Computed values

We ran LDA on a sheet of CoBr2 (remark: without LO-TO splitting) and found that its highest zone-center phonon frequency is 219 cm⁻¹. We ran r2SCAN on MgCu6Zn (P4/mmm) and found that its density of states within about 0.2 eV of the Fermi level is 0.282 states/eV per atom. We ran LDA on Cr4MnFeB4 (P4/m) and found that its density of states within about 0.2 eV of the Fermi level is 0.869 states/eV per atom, its spin polarisation near the Fermi level is -4.30 % and its largest spin moment on one atom is 1.412 μB. When LaYAl2O6 (Imm2) (+1% biaxial strain in the (001) plane) is calculated with PBE, the lattice constant a is 5.394 Å, the lattice constant b is 7.628 Å, the lattice constant c is 5.329 Å, the density is 5.722 g/cm³, the mean distance to the nearest neighbour is 2.005 Å and the shortest distance from O to its first shell of neighbours is 1.919 Å. When Pb3C2Ge (P3m1) is calculated with PBEsol, the density of states within about 0.4 eV of the Fermi level is 0.239 states/eV per atom. We ran AM05 on CaZrO3 (P4mm) and found that its volume is 14 Å³ per atom. Experimentally, CaZrO3 (Pm-3m) has a volume of 12.99 Å³/atom (diffraction). When AgIn2 (R3m) (+1.5% uniaxial strain along [11-20]) is calculated with LDA (remark: doubtful: the cells may differ in a second way, such as a distortion that only some of them made, so their differences needn't come from the stated change), the density of states within about 0.2 eV of the Fermi level is 0.351 states/eV per atom, the energy relative to the unstrained cell is -4.746 meV/atom and the uniaxial stress, positive in tension is 0.697 GPa. When Hg3ZnS2Se2 (Cm) is calculated with Stillinger-Weber (force field), the lowest optical phonon at the zone centre (negative if imaginary) is 53.29 cm⁻¹. When GeScSbSe4 (I-4m2) (+2.4% uniaxial strain along [001]) is calculated with RPBE, the volume is 27 Å³ per atom. We ran LDA on NiAl2 (P-3m1) and found that its density of states within about 0.2 eV of the Fermi level is 0.387 states/eV per atom. When Hf2Cd (I4/mmm) is calculated with PBEsol, the lowest optical phonon at the zone centre (negative if imaginary) is 96.52 cm⁻¹. When WMoN2 (P-6m2) (P-6m2 order with 62% unlike pairs) is calculated with PBEsol, the density of states within about 0.4 eV of the Fermi level is 0.543 states/eV per atom. When MgO (P6_3/mmc) is calculated with PBEsol, the calculated smallest direct gap is 2.776 eV. As measured, MgO (rock-salt, Fm-3m) has a band gap of 8.0 eV (approximate value). We ran PBEsol on Pb3S2Se (Cm) and found that its calculated band gap is 0.4 eV. When marcasite-type RuP2 (Pnnm) (+3% biaxial strain in the (100) plane) is calculated with HSE06@PBE, the calculated smallest direct gap is 1.696 eV. We ran PET-OMat-S (machine-learned potential) on Re3B (Cmcm) (-0.8% uniaxial strain along [100]) and found that its energy relative to the unstrained cell is 0.846 meV/atom and its uniaxial stress, positive in tension is -2.719 GPa.